1. Cd3HgSe3Te (P3m1): GGA-PBEsol (remark: without LO-TO splitting) top zone-centre optical mode 186 1/cm
2. ScN (P63/mmc), -0.75% biaxial strain in the (0001) plane: DFT-LDA (remark: doubtful: the gap is so narrow that the bands may be inverted) hole conductivity effective mass (directional harmonic mean) 0.329 mₑ
3. Al3As2Sb (I-4m2): GGA-PBEsol enthalpy of formation -0.30 eV per atom
4. Bi3AlO6 (R3): optB86b-vdW calculated Eg (direct) 2.528 eV
5. Pt2Ge (P63/mmc), at 4.5 GPa: r2SCAN meta-GGA volume per atom 15.3 Å³/atom
6. PbTiBr6, sheet, +3.2% uniaxial strain along a shortest lattice vector, other dimensions held: DFT-LDA CBM depth below vacuum 5.40 eV
7. La2AgInSb4 (P-4m2): revPBE density of states within about 0.2 eV of the Fermi energy 0.409 states/eV per atom
8. NaAg4As2 (R-3m): SevenNet-0 (machine-learned potential) Hill shear modulus 8.34 GPa, Hill Young's modulus EH 23.32 GPa, elastic tensor component C11 80.51 GPa, elastic tensor component C12 63.98 GPa, elastic tensor component C13 21.10 GPa, elastic tensor component C33 33.94 GPa
9. orthorhombic GeS, +2% uniaxial strain along [001], other dimensions held: rev-vdW-DF2 energy difference ΔE with respect to the unstrained lattice 0.729 meV/atom, applied uniaxial stress (σ > 0 for tension) 0.717 GPa
10. Au3AgIn (P3m1): DFT-LDA elastic tensor component C33 204.0 GPa, elastic tensor component C44 11.82 GPa
11. Ca2LaTaO6 (I4/m): RPBE (remark: doubtful: it includes the strain energy of another functional's geometry) enthalpy of formation -3.01 eV per atom
12. BaC2 (P6/mmm): DFT-LDA (remark: doubtful) density of states within about 0.2 eV of the Fermi energy 0.227 states/eV per atom
13. hcp Al (P6_3/mmc), started as hcp: PET-MAD-S 1.6 (machine-learned potential) volume per atom 16.0 Å³/atom; vs experimental value: Al (Fm-3m): volume = 16.41 Å³/atom (diffraction)
14. TaNb2HfC3 (R3m): MACE-MPA-0 (machine-learned potential) (remark: without LO-TO splitting) top zone-centre optical mode 627 1/cm
15. MgLi (Pm-3m), on the lattice of MgAg: r2SCAN meta-GGA calculated bandgap 0.00 eV
16. Sn3Si7 (R3m), -1.6% biaxial strain in the (0001) plane: GFN1-xTB (tight binding) energy difference ΔE with respect to the unstrained lattice 5.511 meV/atom, mean in-plane stress σ∥ (positive = tensile) -2.257 GPa
17. Ba2ScNbO6 (Pmm2), +2.4% biaxial strain in the (010) plane: r2SCAN meta-GGA energy difference ΔE with respect to the unstrained lattice 12.17 meV/atom, mean in-plane stress σ∥ (positive = tensile) 5.693 GPa
18. TiPtSi (F-43m), -0.8% biaxial strain in the (001) plane: PW91 volume per atom 17.0 Å³/atom
19. TaSi4C3Ge2 (P3m1), at 2 GPa: rVV10 relative volume variation -2.044 %
20. MgZn3S3Te (P3m1), +1.5% uniaxial strain along [11-20]: PBE+D3(BJ) energy difference ΔE with respect to the unstrained lattice 0.973 meV/atom, applied uniaxial stress (σ > 0 for tension) 0.959 GPa
21. SnPtS3Se (P3m1): PBE+D3(BJ) (remark: without LO-TO splitting) top zone-centre optical mode 329 1/cm
22. CdZnTe2 (P3m1), -0.8% biaxial strain in the (0001) plane: GGA-PBE calculated Eg (direct) 0.622 eV
23. Ta2O5 (Pmmn), -0.75% uniaxial strain along [010]: GGA-PBE lattice parameter a 3.878 Å, b-axis length 13.01 Å, unit cell dimension c 3.915 Å, ρ 7.432 g/cm³, mean NN distance 1.907 Å, shortest bond length from O to its first coordination sphere 1.859 Å; vs experimental value: unstrained Ta2O5 (α, tetragonal): density = 8.37 g/cm³
24. Ti2NbVO8 (Pmmm): GGA-PBE density of states within about 0.4 eV of the Fermi energy 0.417 states/eV per atom, spin polarisation near the Fermi level 60.05 %, largest atomic spin magnetic moment 1.346 Bohr magnetons